Computed values

Task: estimate the r²SCAN result for Sr5CaNb2O8 (I4/mmm).
Answer: atomic volume 15 Å³/atom

Q: What does r²SCAN give for Cd3HgZnSe5 (Cm)?
A: The atomic volume is 28 Å³/atom.

Q: What does SevenNet-l3i5 (machine-learned potential) give for zinc-blende Si0.5Sn0.5?
A: The atomic volume is 28 Å³/atom.

Task: estimate the LDA result for Sn2GeSi2CN8 (Pm).
Answer: atomic volume 11 Å³/atom

Q: What does MACE-MPA-0 (machine-learned potential) give for AgAuIn2O4 (P-6m2)?
A: The atomic volume is 16 Å³/atom.

Q: What does PBEsol give for NiRuSi2 (#4)?
A: The atomic volume is 12 Å³/atom.

Q: What does r²SCAN give for ordered Cd0.5Hg0.5S0.5Te0.5 (#156)?
A: The atomic volume is 30 Å³/atom.

Q: What does PBEsol give for zinc-blende cadmium telluride (#216)?
A: The atomic volume is 34 Å³/atom.
Measurements on it find a volume of 34.01 Å³/atom (diffraction).